DFT results

| compound | symmetry | case | experimental value | method | remark | result |
|---|---|---|---|---|---|---|
| AgCNS | Pnnm, orthorhombic | +0.75% isotropic strain within the (001) plane | unstrained AgCNS (C2/c): highest zone-centre phonon 2150 cm⁻¹ (powder, Raman) | MACE-MPA-0 (machine-learned potential) | without LO-TO splitting | ω_max(Γ) 2147 1/cm |
| Ca2CuO3 | Immm, orthorhombic | -2% isotropic strain within the (100) plane | unstrained Ca2CuO3 (Immm): highest zone-centre phonon 670 cm⁻¹ (powder, FTIR transmission) | PBEsol | without LO-TO splitting | ω_max(Γ) 732 1/cm |
| RhCu2In | P4/mmm, tetragonal | - | - | r²SCAN | - | ΔHf -0.19 eV/atom |
| Rh2Cu3 | R-3m, rhombohedral | - | - | SG4 | - | atomic volume 12.4 Å³ per atom |
| HfSeH2 | R3m, rhombohedral | - | - | HSE06 | doubtful | mh* (harmonic average over directions) 0.637 m_0 |
| Mg2HgZn2Se5 | I-4m2, tetragonal | at 0.5 GPa | - | r²SCAN | - | frequency of the lowest Γ-point optical mode (negative values denote imaginary frequencies) 25.14 1/cm; one-third of the trace of the high-frequency dielectric tensor 6.051; long-wavelength refractive index n∞ averaged over polarisation directions 2.460 |
| Y3AsBi2 | P-3m1 | on the lattice of Y3PBi2 | - | MACE-MPA-0 (machine-learned potential) | - | frequency of the lowest Γ-point optical mode (negative values denote imaginary frequencies) 71.21 1/cm |
| WPt3 | P63/mmc, hexagonal | - | - | r²SCAN+rVV10 | - | ΔHf -0.23 eV/atom |
| YZr3N4 | Pm-3m, cubic | - | - | r²SCAN | - | mean density of states in a window of roughly ±0.2 eV centred on EF 0.280 states/eV per atom |
| Cu3Au-type NbIr3 | - | +2% [110] uniaxial strain | - | PBEsol+DMFT | - | maximum long-time d-shell magnetic moment in the paramagnetic phase 0.054 μ_B; maximum equal-time d-shell moment 1.691 μ_B; quasiparticle mass enhancement factor m*/mb 1.011 |
| CrPt5 | P-62m, hexagonal | - | - | HSE06 | not the ground state | atomic volume 15.1 Å³ per atom |
| Ti4V2CN5 | P3m1, trigonal | - | - | mBEEF | - | mean density of states in a window of roughly ±0.4 eV centred on EF 0.425 states/eV per atom |